## tetragonal ThRu<sub>2</sub>Ge<sub>2</sub> (thorium ruthenium germanide) (I4/mmm)
PBEsol results
remark: without LO-TO splitting
top zone-centre optical mode: 290 cm-1

## WSe<sub>2</sub> (tungsten selenide), 2D sheet
PBEsol results
remark: without LO-TO splitting
top zone-centre optical mode: 266 cm-1

## trigonal GeSi<sub>3</sub>C<sub>3</sub>Sn (P3m1)
PET-OMat-S (machine-learned potential) results
remark: without LO-TO splitting
top zone-centre optical mode: 766 cm-1

## monoclinic HfSeTe (P2/m), uniaxial strain ∥ [100]: -1.2%
PBE+D3(BJ) results
remark: without LO-TO splitting
top zone-centre optical mode: 205 cm-1

## NaYbSe2 (R-3m)
PBE results
remark: without LO-TO splitting
top zone-centre optical mode: 182 cm-1
lab value: highest zone-centre phonon = 172.8 cm⁻¹ (single crystal, 3.3 K, Raman)

## rhombohedral ordered PbS<sub>0.5</sub>Se<sub>0.5</sub> (R-3m)
PBEsol results
remark: without LO-TO splitting
top zone-centre optical mode: 189 cm-1

## In3GaTe4 (I-42m)
PET-MAD-S 1.6 (machine-learned potential) results
remark: without LO-TO splitting
top zone-centre optical mode: 207 cm-1

## trigonal ZrSiC<sub>2</sub> (P3m1)
PET-OMat-S+D3(BJ) (machine-learned potential) results
remark: without LO-TO splitting
top zone-centre optical mode: 843 cm-1

## CoTi (Pm-3m), on the lattice of CoAl
SevenNet-0 (machine-learned potential) results
remark: without LO-TO splitting
top zone-centre optical mode: 179 cm-1

## tetragonal ordered InP<sub>0.5</sub>As<sub>0.5</sub> (P-4m2), +4.5% [001] uniaxial strain, lateral dimensions fixed
PET-OMAD-S (machine-learned potential) results
remark: without LO-TO splitting
top zone-centre optical mode: 277 cm-1

## tetragonal In<sub>2</sub>PN (P-4m2)
PBEsol+D3(BJ)-ATM results
remark: without LO-TO splitting
top zone-centre optical mode: 444 cm-1

## CdI2-type PtO<sub>2</sub>, (0001) biaxial strain, ε = +1.2%
PET-MAD-S 1.6+D3(BJ) (machine-learned potential) results
remark: without LO-TO splitting
top zone-centre optical mode: 558 cm-1
lab value: unstrained PtO2 (α, P-3m1): highest zone-centre phonon = 560 cm⁻¹ (Eg, highest of Raman-active modes only, Raman scattering)

## cubic Ge<sub>7</sub>C (P-43m)
PBE results
remark: without LO-TO splitting
top zone-centre optical mode: 478 cm-1

## trigonal InGaAlAs<sub>3</sub> (indium gallium aluminum arsenide) (P3m1)
PET-OMat-S (machine-learned potential) results
remark: without LO-TO splitting
top zone-centre optical mode: 345 cm-1

## InTe (Fm-3m), -1% uniaxial strain along [001]
PBE results
remark: without LO-TO splitting
top zone-centre optical mode: 89 cm-1

## cubic ordered Sn<sub>0.625</sub>Si<sub>0.375</sub> (P-43m)
MACE-MPA-0 (machine-learned potential) results
remark: without LO-TO splitting
top zone-centre optical mode: 292 cm-1